According to PBEsol, SnCuNiPd (space group Pmmm) has a density of states within about 0.2 eV of the Fermi level of 0.433 states/eV per atom, a mean Fermi velocity of 5.860 10⁵ m/s, a shear modulus (Hill average) of 59.89 GPa, a Young's modulus (Hill average) of 160.7 GPa, a Poisson's ratio (Hill average) of 0.341 and a longitudinal speed of sound in a polycrystal of 4.905 km/s.

According to r2SCAN, Pt3Co3MoTi (space group P-4m2) has a density of states within about 0.2 eV of the Fermi level of 0.685 states/eV per atom, a spin polarisation near the Fermi level of -26.01 % and a largest spin moment on one atom of 1.837 μB.

At the HSE06 level, Sn2IrLa (space group Cmcm) (at the lattice parameters of LaIrGa2) shows a density of states within about 0.2 eV of the Fermi level of 0.327 states/eV per atom.

According to r2SCAN, B2 RuTi has a density of states within about 0.2 eV of the Fermi level of 0.234 states/eV per atom, a mean Fermi velocity of 6.988 10⁵ m/s, a shear modulus (Hill average) of 119.1 GPa, a Young's modulus (Hill average) of 304.8 GPa, an elastic constant C11 of 456.7 GPa and an elastic constant C12 of 116.8 GPa.

At the HISS level, Hf6NiAs2 (space group P-62m) (on the lattice of Ti6NiAs2) shows a density of states within about 0.2 eV of the Fermi level of 0.400 states/eV per atom.

According to HSE06, Pd3PtFe2Re4 (space group P4mm) has a density of states within about 0.2 eV of the Fermi level of 0.568 states/eV per atom, a spin polarisation near the Fermi level of 14.10 % and a largest spin moment on one atom of 3.084 μB.

According to optB88-vdW, Ru3Ir2Si5 (space group C2/m) has a density of states within about 0.2 eV of the Fermi level of 0.195 states/eV per atom.

According to rev-vdW-DF2, Zn2Ir2NbTiMg2 (space group P-4m2) has a density of states within about 0.2 eV of the Fermi level of 0.639 states/eV per atom.

At the PBEsol level, D019 GaFe3 (space group P6_3/mmc) (+1% [0001] uniaxial strain) shows a density of states within about 0.2 eV of the Fermi level of 0.741 states/eV per atom, a spin polarisation near the Fermi level of 2.84 %, a largest spin moment on one atom of 2.171 μB, a magnetocrystalline anisotropy (positive for an easy axis) of -0.150 meV/atom, a magnetocrystalline anisotropy per volume (positive for an easy axis) of -2.068 MJ/m³ and an orbital moment of the most magnetic element of 0.052 μB. Experiment gives unstrained GaFe3 (Fm-3m) an ordered moment of 2.18 μB (for Fe, 298 K, site D).

According to rev-vdW-DF2, IrNO2F6 (space group Cmmm) has a density of states within about 0.2 eV of the Fermi level of 0.700 states/eV per atom, a spin polarisation near the Fermi level of -99.97 % and a largest spin moment on one atom of 1.223 μB.

According to PBEsol, manganese aluminum boride MAB phase (biaxially strained by +2.4% in the (001) plane) has a density of states within about 0.2 eV of the Fermi level of 0.568 states/eV per atom, a spin polarisation near the Fermi level of 13.45 %, a largest spin moment on one atom of 0.467 μB, an energy relative to the unstrained cell of 16.59 meV/atom and a mean in-plane stress, positive in tension of 11.71 GPa. Measurements on unstrained Mn2AlB2 (Cmmm) find an ordered moment of 0.71 μB (for Mn, at 1.6 K, by neutron diffraction).

At the LAK level, V2NbTiN4 (space group P4/mmm) (biaxially strained by +2% in the (110) plane) shows a density of states within about 0.2 eV of the Fermi level of 0.697 states/eV per atom.

At the BLYP level, AgTi3 (space group Pm-3m) shows a density of states within about 0.2 eV of the Fermi level of 1.895 states/eV per atom and a mean Fermi velocity of 1.658 10⁵ m/s.

According to LDA, AlPtSr2 (space group R3m) has a density of states within about 0.2 eV of the Fermi level of 0.800 states/eV per atom and a mean Fermi velocity of 4.204 10⁵ m/s.

According to r2SCAN, VTaSi2As2 (space group P4mm) (biaxially strained by +3.6% in the (110) plane) has a density of states within about 0.2 eV of the Fermi level of 0.242 states/eV per atom, an energy relative to the unstrained cell of 43.27 meV/atom and a mean in-plane stress, positive in tension of 11.56 GPa.

According to HSE06, SnIn2Te (space group Pmn2_1) has a density of states within about 0.2 eV of the Fermi level of 0.022 states/eV per atom.